First-principles data

Compound  Space group  Case  Functional  Remark  Result  experiment
NaLiMnBr2Cl2  Pm  -  r2SCANh  -  largest spin moment on one atom 4.568 μB  -
Sc7NiCl12  R-3  -  PBEsol  doubtful: the moment doesn't fit the electron count, so bands are partly filled on this k-mesh  largest spin moment on one atom 0.359 μB  -
La3MnGaSe7  P6_3  -  PBEsol  not the ground state  largest spin moment on one atom 4.253 μB  -
Mg3HfMn2N6  C2/m  -  PBEsol+SOC  not the ground state  largest spin moment on one atom 2.741 μB; largest orbital moment on one atom, in size 0.014 μB  -
MnSn4Te5(110) surface  I4  film thickness 20.7 Å  HSE06  not the ground state  largest spin moment on one atom 4.512 μB  -
Sb2SeTe2  Pnma  neutral Sb-on-Se antisite, 40-atom cell  M08-SO  -  largest spin moment on one atom 0.485 μB  -
GdSbO4  P2/c  -  HLE17  -  largest spin moment on one atom 6.656 μB  -
Cs4AgI3  Cmmm  Zn substituting for Ag, 1 in 4  HSE06  doubtful: two programs disagree under PBEsol  largest spin moment on one atom 0.361 μB  -
VTlF2  -  (11-20)-oriented film, approximately 10 Å thick, indexed in the ordered unit cell, with Ga on the outermost Tl sites  HSE06  -  largest spin moment on one atom 2.421 μB  -
La2NiO4  Cmce  -  PBEsol+U  -  largest spin moment on one atom 1.760 μB  ordered moment = 1.7 μB (for Ni, roughly, by neutron diffraction)
β-iron disilicide  -  Be-on-Si substitution (site 1 of 2), 3.12% Be substitution  PBEsol  -  largest spin moment on one atom 0.015 μB  -
WOI3  P4_2/mnm  neutral Cu interstitial defect, simulation box of 40 atoms  HSE06  -  largest spin moment on one atom 0.681 μB  -